MACE-MPA-0 (machine-learned potential) run on Br4KRb2Tl in No. 10 finished: mean atomic volume = 40.4 Å^3/atom
HISS+SOC run on palmierite-type O8Sr3V2 finished: mean atomic volume = 13.9 Å^3/atom; vs measured: volume = 14.10 Å³/atom (diffraction)
PET-MAD-S 1.6+D3(BJ) (machine-learned potential) run on CuAu-type CuInS2, under biaxial strain of -1% in the (001) plane finished: mean atomic volume = 20.7 Å^3/atom; vs measured: unstrained CuInS2 (I-42d): volume = 21.04 Å³/atom (diffraction)
vdW-DF3-opt2 run on Al5Ga in No. 164 finished: mean atomic volume = 16.7 Å^3/atom